Calculated properties

Calculations on hexagonal Br2Cl12Sr7 in P-6, hexagonal with r2SCAN+rVV10 yield a m_h (∥ ab) of 9.8 m₀ and a c-axis hole effective mass of 4.9 m₀.

With r²SCAN, we obtain for CdSO3-II in P21/c a hole effective mass along [10−1] of 2.3 m₀, a hole effective mass along a direction 25° from [101] of 3.0 m₀ and a hole effective mass along b of 7.0 m₀.

Calculations on monoclinic NiPdZr in C2/m, monoclinic with r²SCAN yield a resistivity × MFP, worst axis of 22.1 ×10⁻¹⁶ Ω m².

With r²SCAN, we obtain for tetragonal Cr8CuFe3S16 in P-4m2, tetragonal a volume of 18 A^3/atom.

With r²SCAN, we obtain for Li2CrO4·2H2O in P212121 a chromium 3d occupation number per atom of 3.9, an occupied Cr 3d band center relative to the valence band maximum of -3.28 eV, an oxygen 2p occupation number per atom of 4.9, an occupied O 2p band center relative to the valence band maximum of -2.08 eV, a hydrogen 1s occupation number per atom of 0.4 and an occupied H 1s band center relative to the valence band maximum of -6.24 eV.

Calculations on LiBa3NbO6 in R-3c with r²SCAN yield a formation energy of -2.9 eV per atom.

Calculations on orthorhombic Br2PS4Tl5 in Amm2, orthorhombic with r2SCAN+rVV10 yield a volume of 30 A^3/atom.

Calculations on HfNbRh6 in P-6m2 with r²SCAN yield a density of states at the Fermi energy of 0.85 per eV per atom.

With r²SCAN, we obtain for monoclinic BiClMgS2 in C2/m, monoclinic a bismuth 6s occupation number per atom of 1.9, an occupied Bi 6s band center relative to the valence band maximum of -9.68 eV, a bismuth 6p occupation number per atom of 2.2, a sulfur 3p occupation number per atom of 4.9, an occupied S 3p band center relative to the valence band maximum of -1.96 eV and a chlorine 3p occupation number per atom of 5.7.

Calculations on rhombohedral Mg3O6Te in R3, rhombohedral with r²SCAN yield a dE_g/dP of 48.0 meV/GPa, a calculated band-gap deformation potential dE_g/d ln V of -7.24 eV, a calculated hydrostatic deformation potential of the lowest direct gap (dE/d ln V) of -7.20 eV and a B of 151 GPa.

Calculations on monoclinic C11H11N3O3 in P21, monoclinic with r2SCAN + SOC yield a valence-band spin splitting of 0.00 meV and a CB spin splitting of 0.00 meV.

With r²SCAN, we obtain for RbHS2O7 in P21/c a dE_g/dP of 137 meV/GPa, a calculated band-gap deformation potential dE_g/d ln V of -1.85 eV, a calculated hydrostatic deformation potential of the lowest direct gap (dE/d ln V) of -1.85 eV and a B of 13.5 GPa.

Calculations on triclinic C10H8N2O6V2Zn in P-1, triclinic with r2SCAN+rVV10 shifted to the HSE06 gap yield a n_∞ of 1.97, a high-frequency dielectric constant of 3.87, a 589 nm refractive index of 2.05, an optical anisotropy Δn in the long-wavelength limit of 0.369, a Δn(589 nm) of 0.431 and an Abbe number V_d of 16.

Calculations on tetragonal MnTaZr2 in P4mm, tetragonal with r²SCAN yield a lightness (L*) of 80, a CIELAB a* (+ red, − green) of 1, a b* value of 1 and a C* value in CIELAB color space of 1.

With r²SCAN, we obtain for Co4Ni7Rh in P-1 an average QTAIM atomic volume of Co of 10.5 Å³, an average QTAIM atomic volume of Ni of 10.7 Å³ and an average QTAIM atomic volume of Rh of 14.2 Å³.

Calculations on tetragonal Cu2Si2Yb in I4/mmm, tetragonal with r²SCAN yield an incompressibility of 111 GPa. In the lab, it shows a bulk modulus of 168 GPa.

Calculations on C28H20CoN8O12 in C2 with r2SCAN+rVV10 yield an average Co Bader charge of 1.36 e, an average C Bader charge of 0.32 e, an average O Bader charge of -0.73 e, an average N Bader charge of -0.48 e and an average H Bader charge of 0.11 e.

With r²SCAN, we obtain for tetragonal Zn3Zr2 in P4/mbm, tetragonal a width of the photon-energy range with hyperbolic dispersion of 0.00 eV and an avg. Im ε_inter for λ from 800 to 2500 nm of 42.

Calculations on monoclinic C3TiV2 in C2/m, monoclinic with r²SCAN yield a bare intraband plasma frequency ħω_p of 4.51 eV, an unscreened plasma energy (minimum over polarisation directions) of 4.28 eV, a ħω of the lowest plasmon of 12.64 eV, a solar absorptivity of the opaque material of 47 %, a fraction of daylight transmitted by a 10-nm-thick film of 22 % and a width of the photon-energy range with hyperbolic dispersion of 0.00 eV.

Calculations on KGd2NbO6 in C2/m with r²SCAN yield an energy separation to the next valence band of the same spin of 0.16 eV.

Calculations on triclinic C19H14Cl3N2ORh in P-1, triclinic with r2SCAN+rVV10 yield a formation energy of -0.1 eV per atom.

With r2SCAN+U, we obtain for monoclinic CaNp4O12 in C2/m, monoclinic a total magnetic moment per atom of 0.0 Bohr magnetons per atom.

Calculations on rhombohedral Cl6In2NpRb in R3, rhombohedral with r2SCAN+U yield an average Rb Bader charge of 0.88 e, an average In Bader charge of 0.80 e, an average Np Bader charge of 2.10 e and an average Cl Bader charge of -0.76 e.

Calculations on cubic CuNiScTi in F-43m, cubic with r²SCAN yield a wavelength of the dip in R(λ) of 550 nm and a reflectivity at the dip wavelength of 33 %.

Calculations on ScTaAl2 in P4/mmm with r²SCAN yield a V_zz at the Sc nucleus of -0.32 ×10²¹ V/m², a η of the EFG at Sc of 0.00, a Sc quadrupolar coupling constant C_Q (absolute value) of 1.72 MHz, a position of the highest-frequency peak in the scandium NQR spectrum of 0.369 MHz, a V_zz at the Ta nucleus of 14.8 ×10²¹ V/m² and a η of the EFG at Ta of 0.00.

With r²SCAN, we obtain for monoclinic MoNi2W in Pm, monoclinic a lightness (L*) of 81, a CIELAB a* (+ red, − green) of -1, a b* value of 1 and a C* value in CIELAB color space of 2.

Calculations on cubic CaInLaZn in F-43m, cubic with r²SCAN yield a formation energy of -0.5 eV per atom.

With r2SCAN shifted to the HSE06 gap, we obtain for trigonal F6HgScTl in P312, trigonal a n_∞ of 1.61, a high-frequency dielectric constant of 2.60, a 589 nm refractive index of 1.64, an optical anisotropy Δn in the long-wavelength limit of 0.028, a Δn(589 nm) of 0.029 and an Abbe number V_d of 33.

With r2SCAN+rVV10, we obtain for tetragonal Cd4MgSe5 in I-4, tetragonal a m_h (∥ ab) of 0.87 m₀ and a c-axis hole effective mass of 0.87 m₀.

Calculations on tetragonal Pt2ScZn in I4/mmm, tetragonal with r²SCAN yield a bare intraband plasma frequency ħω_p of 5.50 eV, an unscreened plasma energy (minimum over polarisation directions) of 3.65 eV, a ħω of the lowest plasmon of 13.02 eV, a plasmonic figure of merit −ε′/ε″ at 633 nm of 0.11, a solar absorptivity of the opaque material of 40 % and a fraction of daylight transmitted by a 10-nm-thick film of 24 %.

With r²SCAN, we obtain for orthorhombic Cu3Ga4Hf2 in Cmce, orthorhombic a density of states at the Fermi energy of 0.30 per eV per atom.

Calculations on trigonal Ga3Mo2Zn9 in P-3m1, trigonal with r²SCAN yield an absorptive part of the interband relative permittivity at 3 eV of 24 and an absorptive part of the interband relative permittivity at 5 eV of 12.